Q: What does HSE12 give for Na4AlGa3O8 [P1]?
A: The theoretical smallest valence-to-conduction band gap at the same k-point is 5.500 eV.

Q: What does HSE06+D3 give for In₃AlBr₁₂ [C2]?
A: The theoretical smallest valence-to-conduction band gap at the same k-point is 4.034 eV.

Task: estimate the DFT (PBEsol) result for AlCs₃F₆ [I4/mmm].
Answer: theoretical smallest valence-to-conduction band gap at the same k-point 5.847 eV

Q: What does N12-SX give for La₄H₁₁F [Cm]?
A: The theoretical smallest valence-to-conduction band gap at the same k-point is 3.193 eV.

Q: What does DFT-LDA give for In2AlPAs2 [P3m1] (at 3 GPa)?
A: The theoretical smallest valence-to-conduction band gap at the same k-point is 0.416 eV.

Q: What does B1WC give for Hg₆MgTe₇ [R3m]?
A: The theoretical smallest valence-to-conduction band gap at the same k-point is 0.281 eV.

Task: estimate the HSE06+D3(BJ) result for CS₁₄ [R3̄m] (under an applied pressure of 6 GPa).
Answer: theoretical smallest valence-to-conduction band gap at the same k-point 3.061 eV

Task: estimate the HSE06 hybrid DFT result for PdP2F12 [P-1].
Answer: theoretical smallest valence-to-conduction band gap at the same k-point 3.169 eV

Q: What does r2SCAN0 give for CdB₂O₄ [I4/m]?
A: The theoretical smallest valence-to-conduction band gap at the same k-point is 6.257 eV.

Task: estimate the HSE06 hybrid DFT result for Ta₇YO₁₉ [P6̄c2] (+1.5% (0001) biaxial strain, out-of-plane dimension fixed).
Answer: theoretical smallest valence-to-conduction band gap at the same k-point 4.746 eV

Task: estimate the sX-LDA result for C₁₂H₈O₄S₄ [C222₁] (biaxially strained by -2.4% in the (001) plane).
Answer: theoretical smallest valence-to-conduction band gap at the same k-point 2.004 eV

Task: estimate the rSCAN result for Ca₃SeTe₂ [P3̄m1].
Answer: theoretical smallest valence-to-conduction band gap at the same k-point 2.889 eV

Q: What does HSE06+D3 give for C₇H₄Br₂O [P2₁]?
A: The theoretical smallest valence-to-conduction band gap at the same k-point is 3.682 eV.

Task: estimate the r2SCANh result for ZrHfMg₂N₄ [P2/m] (+2% (001) biaxial strain, out-of-plane dimension fixed).
Answer: theoretical smallest valence-to-conduction band gap at the same k-point 2.155 eV

Task: estimate the MN15 result for Nb₂TaCa₄LiO₁₂ [I4/mmm].
Answer: theoretical smallest valence-to-conduction band gap at the same k-point 6.094 eV

Task: estimate the evGW0@r2SCAN result for SnInAgTe₄ [I4̄].
Answer: theoretical smallest valence-to-conduction band gap at the same k-point 1.476 eV

Q: What does DD-PBE0 give for C₁₄H₁₄N₄O₄ [P1̄] (biaxially strained by +3% in the (100) plane)?
A: The theoretical smallest valence-to-conduction band gap at the same k-point is 5.011 eV.

Task: estimate the DFT (PBEsol) result for Mg₄HgS₅ [I4̄] (uniaxial [110] strain of +4.5%, laterally clamped).
Answer: theoretical smallest valence-to-conduction band gap at the same k-point 2.082 eV

Task: estimate the DFT (PBEsol) result for Mg4SSe2Te [I-42m].
Answer: theoretical smallest valence-to-conduction band gap at the same k-point 2.359 eV

Task: estimate the DFT (PBEsol) result for InAlNi₂Ta₂ [P4̄m2] (lattice fixed to that of Ta₂Pt₂AlIn) (remark: doubtful: the gap is so narrow that the bands may be crossed or inverted).
Answer: theoretical smallest valence-to-conduction band gap at the same k-point 0.136 eV

Q: What does PBEsol0 give for β-MoMgO₄ (biaxially strained by -1.5% in the (001) plane)?
A: The theoretical smallest valence-to-conduction band gap at the same k-point is 6.069 eV.
Measurements on unstrained MoMgO4 (C2/m) find a band gap of 4.97 eV (single crystal, optical absorption edge).

Q: What does SCAN give for PtSnTiS₆ [P3̄1c]?
A: The theoretical smallest valence-to-conduction band gap at the same k-point is 0.987 eV.

Task: estimate the HSE06 hybrid DFT result for Ge₂STe [Pmc2₁].
Answer: theoretical smallest valence-to-conduction band gap at the same k-point 1.181 eV

Q: What does DSH give for C₁₀H₁₆N₄O₄ [P2₁/c] (under an applied pressure of 2 GPa)?
A: The theoretical smallest valence-to-conduction band gap at the same k-point is 6.933 eV.